DSH gives AuInTe2 (space group P1, No. 1) (-0.8% (001) biaxial strain) a calculated E_gap of 1.65 eV.
DFT (PBEsol) predicts that SrGaN (space group P4/nmm, No. 129) has a density of states N(E) averaged over approximately E_F ± 0.2 eV of 0.173 states/eV per atom.
r2SCAN meta-GGA gives BaCu2HfSe4 (space group I222, No. 23) an ε_∞ (isotropic average) of 6.435 and a directionally averaged long-wavelength refractive index of 2.537.
DFT-LDA predicts that AuAlS2 (space group Pccm, No. 49) has a hole effective mass m_h* harmonically averaged over directions of 0.261 mₑ.
r2SCAN meta-GGA predicts that In2Ga2P3As (space group Cmm2) (remark: without LO-TO splitting) has an ω_max(Γ) of 340 cm⁻¹.
MGGAC gives Sb2Se2Te (space group R-3m, No. 166) a calculated E_gap of 0.74 eV.
GW (G0W0@HSE06) predicts that Mg3Ga2O6 (space group R3m) (-1.6% biaxial strain in the (0001) plane) has a calculated minimum direct band gap of 5.447 eV.
HSEsol+SOC gives BaPdSn (space group P6_3/mmc, No. 194) (at the lattice parameters of BaCuSn) a density of states N(E) averaged over approximately E_F ± 0.2 eV of 0.826 states/eV per atom.
DFT (PBEsol) predicts that barium aluminum tantalate (Ba2AlTaO6) (space group Fm-3m, No. 225) ([001] axis strained uniaxially by +1%) (remark: without LO-TO splitting) has an ω_max(Γ) of 779 cm⁻¹.
HSEsol predicts that Eu2Rh4AsP3 (space group Amm2) (remark: doubtful) has a density of states N(E) averaged over approximately E_F ± 0.2 eV of 0.369 states/eV per atom.
PET-OMAD-S+D3(BJ) (machine-learned potential) gives YSc2InN4 (space group P4mm, No. 99) an incompressibility of 192 GPa.
r2SCAN meta-GGA gives MnCuZn6 (space group P4/mmm, No. 123) (remark: without LO-TO splitting) an ω_max(Γ) of 224 cm⁻¹.
HSE06 hybrid DFT predicts that SrAu2GaSn (space group Imm2, No. 44) has a cell volume per atom of 23.3 Å3/atom.
r²SCAN+SOC gives IrPtGe (space group P-62m) a cell volume per atom of 15.1 Å3/atom.
DFT (PBEsol) predicts that Sr2Pb3GeSb3As (space group Cm, No. 8) has an E_form of -0.42 eV per atom.
HSE06 hybrid DFT predicts that L12 HfPt3 (space group Pm-3m) (-1.5% biaxial strain in the (001) plane) has a calculated E_gap of 0.00 eV.
WC predicts that Zr2Ti2PbAs (space group I4mm, No. 107) (remark: doubtful: it includes the strain energy of another functional's geometry) has an E_form of -0.62 eV per atom.
DFT (PBEsol) gives In5AlP6 (space group P-4m2, No. 115) a cell volume per atom of 24.5 Å3/atom.
MACE-MPA-0 (machine-learned potential) predicts that MgMnNi4Au2N2 (space group I4/mmm, No. 139) (-3% (100) biaxial strain) (remark: not the ground state; without LO-TO splitting) has an ω_max(Γ) of 618 cm⁻¹.
Experimentally, Si0.5Ge0.5 (diamond-type random alloy, Fd-3m) has a highest zone-centre phonon of 490 cm⁻¹ (film, 300 K, Raman scattering). r2SCAN meta-GGA gives 2H-SiGe (remark: without LO-TO splitting) an ω_max(Γ) of 413 cm⁻¹.
AM05 predicts that RbKCd2Cl4Br2 (space group I4/mmm, No. 139) has a transverse elastic wave velocity in the polycrystal of 1.872 km/s and a Debye temperature from elastic constants of 200.9 K.
DFT (PBEsol) predicts that NbMo2 (space group Fd-3m, No. 227) has a density of states N(E) averaged over approximately E_F ± 0.2 eV of 1.240 states/eV per atom, a Voigt–Reuss–Hill shear modulus of 40.12 GPa, an E_Hill of 113.9 GPa, an elastic stiffness coefficient c11 of 274.1 GPa, an elastic stiffness coefficient c12 of 218.9 GPa and an elastic stiffness coefficient c44 of 51.50 GPa.
r2SCAN meta-GGA gives Cd4Zn3S7 (space group R3m, No. 160) a cell volume per atom of 22.8 Å3/atom.
AM05 gives Pt2Cu5Ni (space group I4/mmm, No. 139) (under biaxial strain of +2% in the (100) plane, other dimensions fixed) (remark: doubtful: the average over energy may be far from the value at the Fermi level itself, and can even change the other way) a density of states N(E) averaged over approximately E_F ± 0.2 eV of 0.783 states/eV per atom.
Hartree-Fock+SOC gives BeCd3TeSe3 (space group R3m) a Voigt–Reuss–Hill shear modulus of 22.99 GPa, an E_Hill of 59.70 GPa, a maximum phonon frequency at Γ (simulation cell) of 370.7 cm⁻¹, an enthalpy of mixing ΔH_mix from the P-43m end members BeCd3Se4 and BeCd3Te4 of 16.48 meV atom⁻¹, a ν_H of 0.298 and a longitudinal wave velocity of the polycrystalline aggregate of 3.973 km/s.
r²SCAN+SOC gives PdIn2 (space group P4/nmm, No. 129) a density of states N(E) averaged over approximately E_F ± 0.2 eV of 0.247 states/eV per atom.
HSE12s predicts that NaLaHf2O6 (space group R3, No. 146) has an electron band mass of 1.26 mₑ.
PBEsol+SOC gives Zr2FeRh (space group P4/mmm, No. 123) a density of states N(E) averaged over approximately E_F ± 0.2 eV of 0.680 states/eV per atom, a maximum atom-resolved spin moment of 1.172 μB and a maximum magnitude of the site-projected orbital moment of 0.028 μB.
r2SCAN meta-GGA predicts that TiPtZn (space group Cmcm, No. 63) has an E_form of -0.79 eV per atom.
PET-OMat-S (machine-learned potential) predicts that Ga7N3Sb2As2 (space group P1, No. 1) has an incompressibility of 78 GPa.
DFT (PBEsol) gives MgLuCuP2 (space group P3m1) a Voigt–Reuss–Hill shear modulus of 46.69 GPa, an E_Hill of 114.9 GPa, an elastic stiffness coefficient c11 of 179.3 GPa, an elastic stiffness coefficient c12 of 52.35 GPa, an elastic stiffness coefficient c13 of 46.30 GPa and an elastic stiffness coefficient c33 of 67.89 GPa.
DFT (PBEsol) predicts that ScAl4As5 (space group I-4) (on the lattice of GaAl4As5) has a low-frequency dielectric constant of 12.0.